According to RPBE, Ga substituting for Si (site 8 of 9) in GeSi9 [Cm] (1 in 27) (remark: doubtful: the k-points may have missed a band edge, or a crossing of bands) has a theoretical largest gap near E_F of 0.654 eV and a theoretical E_LUMO − E_HOMO of 0.000 eV. According to DFT-PBEsol, neutral H in an interstitial position (H(i)) in Ge3Si [P-1] (32-atom cell) has a theoretical largest gap near E_F of 0.240 eV and a theoretical E_LUMO − E_HOMO of 0.000 eV. At the DFT-PBEsol level, a neutral vacant Te site (Va(Te)) in BeTeO4 [I-4] (30-atom cell) (remark: doubtful) shows a theoretical largest gap near E_F of 1.132 eV. At the PBE0 level, Y2TaNbO7N [P1] (middle pair) (remark: doubtful) shows a theoretical largest gap near E_F of 2.620 eV. At the HSE06@PBE level, RbNaH2O2 [Pm] shows a theoretical largest gap near E_F of 4.340 eV and a theoretical E_LUMO − E_HOMO of 4.340 eV. According to PBE+D3, MgCdSSe [Pmm2] has a theoretical largest gap near E_F of 1.713 eV and a theoretical E_LUMO − E_HOMO of 1.713 eV. At the DFT-PBEsol level, a neutral vacant H site (Va(H)) in LiH (lithium hydride) [R-3m] (under -2.4% of biaxial strain in the (111) plane, 54-atom cell) shows a theoretical largest gap near E_F of 1.648 eV and a theoretical E_LUMO − E_HOMO of 0.706 eV. According to DFT-r2SCAN, a neutral vacant Zr site (Va(Zr)) in Ba2ZrSnO6 [Fm-3m] (40-atom cell) (remark: doubtful: the moment doesn't fit the electron count, so bands are partly filled on this k-mesh) has a theoretical largest gap near E_F of 4.732 eV and a theoretical E_LUMO − E_HOMO of 0.000 eV. When undoped BaZr0.5Sn0.5O3 (alloy, Pm-3m) is measured, the band gap is 4.2 eV (UV-vis diffuse reflectance at room temperature). According to r2SCAN+D3(BJ)-ATM, a neutral vacant N site (Va(N)) (site 4 of 6) in GaAlB4N6 [Cm] (36-atom cell) has a theoretical largest gap near E_F of 1.523 eV and a theoretical E_LUMO − E_HOMO of 0.344 eV. At the DFT-PBEsol level, a Nb atom occupying a Ti lattice site (Nb(Ti)) in ilmenite magnesium titanate (12.5% Nb) shows a theoretical largest gap near E_F of 3.576 eV and a theoretical E_LUMO − E_HOMO of 0.000 eV. Measurements on undoped MgTiO3 (geikielite, R-3) find a band gap of 3.7 eV. At the DFT-HSE06 level, a neutral S interstitial (S(i)) in In2SeS [P-6m2] (32-atom cell) shows a theoretical largest gap near E_F of 1.360 eV and a theoretical E_LUMO − E_HOMO of 1.360 eV. According to DFT (LDA), a neutral vacant Ga site (Va(Ga)) (site 2 of 2) in γ-gallium selenide [R3m] (under -1% of biaxial strain in the (0001) plane, 28-atom cell) has a theoretical largest gap near E_F of 1.102 eV and a theoretical E_LUMO − E_HOMO of 0.000 eV. When undoped GaSe (R3m) is measured, the band gap is 2.0 eV. According to DFT (LDA), InAl3O6 [R3] has a theoretical largest gap near E_F of 3.412 eV and a theoretical E_LUMO − E_HOMO of 3.412 eV. At the HSE06@PBE level, a neutral Ga antisite on the In site (Ga(In)) (site 2 of 2) in In2GaAlN4 [P3m1] (32-atom cell) shows a theoretical largest gap near E_F of 1.795 eV and a theoretical E_LUMO − E_HOMO of 1.795 eV. At the DFT-PBE level, a neutral Al antisite on the Ga site (Al(Ga)) in In2GaAlO6 [R3] (40-atom cell) shows a theoretical largest gap near E_F of 1.983 eV and a theoretical E_LUMO − E_HOMO of 1.983 eV. At the HSE06@PBE level, a neutral O interstitial (O(i)) in Ta2O5 (tantalum pentoxide) [Cmmm] (28-atom cell) shows a theoretical largest gap near E_F of 4.013 eV and a theoretical E_LUMO − E_HOMO of 4.013 eV. Measurements on undoped Ta2O5 (Amm2) find a band gap of 4.0 eV (powder, diffuse reflectance). According to optB88-vdW, MgZnSe2 [R-3m] has a theoretical largest gap near E_F of 0.273 eV and a theoretical E_LUMO − E_HOMO of 0.273 eV. At the HSE03 level, neutral H in an interstitial position (H(i)) in 1T-hafnium disulfide (under +3% of biaxial strain in the (0001) plane, 27-atom cell) shows a theoretical largest gap near E_F of 1.383 eV, a theoretical E_LUMO − E_HOMO of 0.284 eV and a largest on-site spin moment of 0.112 Bohr magnetons. Measurements on undoped HfS2 (P-3m1) find a band gap of 1.96 eV (indirect). At the DFT-PBEsol level, a P atom occupying a Sn lattice site (P(Sn)) in SnSi3C4 [P-43m] (1 in 4) shows a theoretical largest gap near E_F of 1.385 eV and a theoretical E_LUMO − E_HOMO of 0.000 eV. At the revPBE level, a neutral Mo antisite on the W site (Mo(W)) (site 3 of 3) in W3MoO12 [P4mm] (32-atom cell) shows a theoretical largest gap near E_F of 0.264 eV and a theoretical E_LUMO − E_HOMO of 0.264 eV. At the DFT (LDA) level, I substituting for Se (6-fold site) in ScSbSe2Te [R3m] (1 in 14) shows a theoretical largest gap near E_F of 0.557 eV and a theoretical E_LUMO − E_HOMO of 0.000 eV. According to DFT (LDA), neutral O in an interstitial position (O(i)) in ScIn3AlN5 [R3m] (30-atom cell) has a theoretical largest gap near E_F of 0.592 eV and a theoretical E_LUMO − E_HOMO of 0.592 eV. At the SCAN level, Ge5S2Te3 [Cm] shows a theoretical largest gap near E_F of 0.499 eV and a theoretical E_LUMO − E_HOMO of 0.499 eV. At the HSE06@PBE level, rock-salt calcium sulfide shows a theoretical largest gap near E_F of 3.499 eV and a theoretical E_LUMO − E_HOMO of 3.499 eV. Measurements on it find a band gap of 4.43 eV.